Simulation summary

Q: What does an optimally tuned hybrid with spin-orbit coupling give for delafossite NbCuN2?
A: The calculated E_g is 0.89 eV.
Measurements on it find an optical gap of 1.3 eV (optical absorption onset).

Task: estimate the r2SCAN+rVV10 result for orthorhombic PdMg4Y [Pmma, #51].
Answer: calculated E_g 0.00 eV

Task: estimate the HSE06 hybrid DFT result for rhombohedral Sb2TeSe2 [R3m, #160].
Answer: calculated E_g 0.68 eV

Task: estimate the HSE06 hybrid DFT result for monoclinic ordered CuGaSe1.5S0.5 [C2, #5].
Answer: calculated E_g 1.54 eV
As measured, CuGaSe1.5S0.5 (alloy, I-42d) has an optical gap of 1.67 eV (absorption).

Q: What does r2SCANh give for tetragonal SnTi15O32 [P-4m2, #115]?
A: The calculated E_g is 3.48 eV.

Task: estimate the HSE06 hybrid DFT result for trigonal Nb15Mg32AsO72 [P3, #143].
Answer: calculated E_g 5.29 eV

Q: What does HSEsol give for triclinic Hg8Sr8OS15 [P1, #1]?
A: The calculated E_g is 3.17 eV.

Q: What does DD-RSH-CAM with spin-orbit coupling give for monoclinic ordered MgGeAs1.5P0.5 [C2, #5]?
A: The calculated E_g is 1.90 eV.

Task: estimate the r2SCAN+rVV10 result for Li2PoBr6 [P-31m].
Answer: calculated E_g 3.06 eV

Q: What does HSE06 hybrid DFT give for monoclinic ZrPt7Na16H16F64 [C2/m, #12]?
A: The calculated E_g is 4.77 eV.

Q: What does HSE06 hybrid DFT give for monoclinic ordered CuBTe0.5S1.5 [C2, #5]?
A: The calculated E_g is 2.10 eV.

Q: What does DD-r2SCANH give for kyanite (Al2SiO5) [P-1, #2]?
A: The calculated E_g is 9.91 eV.
Experiment gives it a band gap of 9.4 eV (kyanite, 300 K, normal-incidence specular reflectance).

Q: What does r2SCAN meta-GGA give for orthorhombic Ta3Zr2Si4 [Pnma, #62]?
A: The calculated E_g is 0.00 eV.

Task: estimate the r2SCAN meta-GGA result for Ni3Pd [I4/mmm].
Answer: calculated E_g 0.00 eV

Task: estimate the HSE06 hybrid DFT result for tetragonal TaYBa2O6.
Answer: calculated E_g 5.11 eV
In the lab, TaYBa2O6 (Fm-3m) shows a band gap of 4.6 eV (powder, diffuse reflectance).

Task: estimate the r2SCAN meta-GGA result for LaPd4In2 [I4/mmm].
Answer: calculated E_g 0.00 eV

Task: estimate the HSE06 hybrid DFT result for NaV4O8 [Cm].
Answer: calculated E_g 1.70 eV

Q: What does r2SCAN+rVV10 give for monoclinic TaFeTe3 [P2_1/m, #11] (remark: without spin-orbit coupling)?
A: The calculated E_g is 0.07 eV.

Q: What does DD-RSH-CAM with spin-orbit coupling give for rhombohedral ordered Cd0.8Zn0.2Te [R3m, #160]?
A: The calculated E_g is 1.69 eV.
In experiments on Cd0.8Zn0.2Te (alloy, F-43m), the optical gap is 1.57 eV (300 K, transmission cut-on energy, optical transmission).

Q: What does HSE06+D3 give for Na2PdSe2 [Cmc21]?
A: The calculated E_g is 1.58 eV.

Task: estimate the HSE06 hybrid DFT result for monoclinic K2H3PO8Se [Pc, #7].
Answer: calculated E_g 6.42 eV

Q: What does HSE06 hybrid DFT give for tetragonal Ge7MoTe16 [I-4, #82]?
A: The calculated E_g is 0.54 eV.

Q: What does HSEsol give for triclinic Ga8Ag7KTe8S8 [P1, #1]?
A: The calculated E_g is 1.65 eV.

Task: estimate the r2SCAN meta-GGA result for hexagonal MoYN2 [P6_3/mmc, #194].
Answer: calculated E_g 0.00 eV